DFT results

At the PBE level, orthorhombic ZrTiSiGe [Pmmm, no. 47] (+2% uniaxial strain along [001]) shows a volume of 17.4 Å³/atom. At the r2SCAN level, orthorhombic TiV2NbSi8 [Pmm2, no. 25] (-1% biaxial strain in the (001) plane) shows a longest distance from Si to its first shell of neighbours of 3.018 Å and a strain normal to the (001) plane of 0.882 %. According to PBEsol, Sc3AlN4 [P-43m] (+0.75% uniaxial strain along [110]) (remark: without LO-TO splitting) has a top optical phonon of 627 cm-1. At the SevenNet-l3i5 (machine-learned potential) level, Sn2Si3Ge5 [I-4m2] shows a volume of 24.6 Å³/atom. At the PET-MAD-S 1.6+D3(BJ) (machine-learned potential) level, monoclinic WMoS2Se2 [Cm, no. 8] shows a volume of 19.3 Å³/atom. According to PBE, orthorhombic Sn2GeSiO8 [Imm2, no. 44] (-3.6% biaxial strain in the (001) plane) has a longest distance from Si to its first shell of neighbours of 1.887 Å and a strain normal to the (001) plane of 2.389 %. At the PBE level, tetragonal Cs2NiO2 [I4/mmm, no. 139] shows a largest spin moment on one atom of 1.119 μB. In experiments on HfSe2 (1T, P-3m1), the smallest direct gap is 2.02 eV (reflectivity). According to mBJ, tetragonal HfSe2 [P4_2/nmc, no. 137] has a calculated smallest direct gap of 1.008 eV. At the r2SCAN level, Sc2O2Se [I4/mmm] shows a calculated band gap of 1.56 eV. At the LDA level, trigonal ZrSiC2 [P3m1, no. 156] (-1.6% biaxial strain in the (0001) plane) shows a mean electron mass of 0.66 m_e. According to PBE, TaNb4CN4 [Amm2] has a density of states within about 0.2 eV of the Fermi level of 0.334 states/eV per atom. At the PET-OMat-S (machine-learned potential) level, a sheet of MoTe2 (+3% biaxial strain in its plane) shows an energy relative to the unstrained cell of 20.14 meV/atom and a mean in-plane stress, positive in tension of 2.776 N/m. At the PBE+D3(BJ) level, VPt3Se8 [P-3m1] (-1% uniaxial strain along [1-100]) shows a volume of 19.9 Å³/atom. According to MACE-MPA-0 (machine-learned potential), rhombohedral Bi2RuFeO6 [R3, no. 146] (+2.4% biaxial strain in the (0001) plane) (remark: not the ground state) has a volume of 13.4 Å³/atom. According to PBEsol, tetragonal MgCoNi2C [P4/mmm, no. 123] (remark: without LO-TO splitting) has a top optical phonon of 666 cm-1. According to PBE, hexagonal BaVSe3 (+3% biaxial strain in the (0001) plane, other dimensions held) has a mean distance to the nearest neighbour of 2.750 Å, a shortest distance from Ba to its first shell of neighbours of 3.613 Å and a longest distance from Ba to its first shell of neighbours of 3.681 Å. According to rev-vdW-DF2, rhombohedral SnPt2Sb2Te6 [R3m, no. 160] has a density of 8.292 g/cm³, a mean distance to the nearest neighbour of 2.919 Å, a lattice constant a of 4.163 Å, a lattice constant c of 60.76 Å and a mean distance from the Pt site to its 3 nearest neighbours of 2.742 Å. At the LAK level, TaWO4 [P-421m] (+1.5% uniaxial strain along [100]) shows a calculated band gap of 0.00 eV. At the PBE level, hexagonal Sr4Fe3Au6In13 [P-6m2, no. 187] shows a volume of 24.1 Å³/atom. At the PBE+D3(BJ) level, monoclinic As2Se3 [C2/m, no. 12] (+1% biaxial strain in the (100) plane) (remark: without LO-TO splitting) shows a top optical phonon of 238 cm-1. When unstrained Se (P3121) is measured, the band gap is 1.8 eV (298 K). According to HSE06@PBE, trigonal Se [P3_221, no. 154] (-0.75% uniaxial strain along [11-20]) has a calculated band gap of 1.49 eV. According to GLLB-SC, triclinic WMoTeSe3 [P1, no. 1] (remark: doubtful) has a mean electron mass of 0.61 m_e. According to WC, orthorhombic SnCSi2O8 [Imm2, no. 44] (remark: doubtful) has a hole mass (harmonic mean over directions) of 1.755 m_e. At the PET-MAD-S 1.6 (machine-learned potential) level, monoclinic Cd8S3Se5 [C2/m, no. 12] shows a volume of 21.9 Å³/atom. According to vdW-DF-cx, trigonal Pb2ZnTe3 [P-3m1, no. 164] has an energy of formation of -0.30 eV/atom. Measurements on As (R-3m) find a bulk modulus of 63.1 GPa (298 K). According to r2SCAN, simple cubic As has a bulk modulus of 90 GPa. According to PBE, rhombohedral MgCdSTe [R3m, no. 160] has a volume of 29.4 Å³/atom. At the PBE level, tetragonal HfZr2TiO8 [I-42m, no. 121] (-0.8% uniaxial strain along [001]) (remark: doubtful) shows a mean electron mass of 2.93 m_e. According to LDA, rhombohedral Ga2TeSe [R3m, no. 160] (-3.6% biaxial strain in the (0001) plane) has an energy relative to the unstrained cell of 24.10 meV/atom and a mean in-plane stress, positive in tension of -4.253 GPa. According to revPBE, tetragonal LaBiAl2O6 [I-42m, no. 121] has a mean electron mass of 0.31 m_e. According to HSE06@PBE, HfZrSnO6 [P3m1] has a calculated band gap of 3.82 eV. At the PBE level, rhombohedral ScBi2TiO6 [R3, no. 146] (-1.5% biaxial strain in the (0001) plane) shows a lattice constant a of 5.719 Å, a lattice constant c of 13.90 Å, a density of 7.676 g/cm³, a mean distance to the nearest neighbour of 2.073 Å, a shortest distance from Bi to its first shell of neighbours of 2.327 Å and a longest distance from Bi to its first shell of neighbours of 2.604 Å.